Ti2RuAl in Immm by DFT (PBEsol) → volume 14.9 Å³ per atom
In4GaAsSb4 in R3m by DFT (PBEsol) → volume 32.1 Å³ per atom
Ti2V3Fe in R-3m by DFT (r2SCAN) → volume 14.0 Å³ per atom
Ta2NbC3 in Immm by rSCAN (remark: doubtful: it includes the strain energy of another functional's geometry) → formation energy -0.71 eV per atom
InGaSe2 in C2/c, on the lattice of InGaS2 by DFT (PBEsol) → density of states within about 0.2 eV of the Fermi level 0.072 states/eV per atom
HfZr2VN4 in Pmmm by BEEF-vdW (remark: doubtful) → formation energy -1.44 eV per atom
MgZn4SSe4 in I-4m2, +1% uniaxial strain along [001] by DFT (PBEsol) → energy relative to the unstrained cell 0.329 meV/atom, uniaxial stress, positive in tension 0.477 GPa
Lu2RuP in Amm2, using the La2RuP cell parameters by HSEsol → calculated band gap 0.00 eV
SrPtCuZn in R3m by DFT (r2SCAN) (remark: doubtful) → Drude plasma energy (along c) 2.737 eV
ZrTiGe2O8 in Immm by HLE16 → mean electronic relative permittivity 5.107, long-wavelength refractive index (mean over directions) 2.260
KZnP in P63/mmc, using the RbZnP cell parameters by DFT (r2SCAN) (remark: without LO-TO splitting) → highest zone-center phonon frequency 312 cm⁻¹
Y3Cu2 in Cmmm by DFT (PBEsol) → formation energy -0.16 eV per atom
Ta2Al3Pb in Fmmm by hybrid DFT (HSE06) → bulk modulus 104 GPa
hexagonal ZrO in P-62m by r²SCAN+rVV10 → volume 12.8 Å³ per atom [lab value: ZrO (Fm-3m): volume 12.33 Å³/atom (diffraction)]
CuP2 in P21/c by DFT (r2SCAN) → density 4.348 g/cm³, mean distance to the nearest neighbour 2.214 Å, lattice constant a 5.768 Å, lattice constant b 4.793 Å, lattice constant c 7.507 Å, β of the conventional cell 112.5 ° [lab value: density 4.2 g/cm³, a = 5.8, b = 4.806, c = 7.526 Å (X-ray diffraction, on the paper's own axes)]
NaAu2AlF6 in R-3 by r²SCAN0 → volume 12.6 Å³ per atom